{"formula": "Sn2Hg2ZnS5", "sg": "#160", "xc": "HISS+SOC", "computed minimum vertical band gap [eV]": 1.060, "directionally averaged hole effective mass (harmonic mean) [m_0]": 0.331}
{"formula": "RbCdAs", "sg": "P4/nmm", "case": "on the lattice of KCdAs", "xc": "HSE06", "computed minimum vertical band gap [eV]": 1.147}
{"formula": "Ba2PtH4", "sg": "#139", "xc": "B3PW91", "computed minimum vertical band gap [eV]": 2.981}
{"formula": "M'-YTaO4", "case": "-2% (100) biaxial strain", "xc": "PBEsol", "computed minimum vertical band gap [eV]": 4.436, "expt.": "unstrained YTaO4 (C2/c): band gap = 5.0 eV (transmittance)"}
{"formula": "GaSbO3", "sg": "R3m", "case": "at 1.5 GPa", "xc": "r2SCAN", "computed minimum vertical band gap [eV]": 3.942}
{"formula": "K2NbSbO6", "sg": "Fm-3m", "case": "on the lattice of K2NbBiO6", "xc": "PBEsol", "computed minimum vertical band gap [eV]": 1.524}
{"formula": "MgZnCd5Te7", "sg": "#8", "xc": "HSE12", "computed minimum vertical band gap [eV]": 2.064}
{"formula": "Rb3YBr6", "sg": "#148", "case": "lattice parameters set to Rb3ScBr6 values", "xc": "DSH", "computed minimum vertical band gap [eV]": 7.592}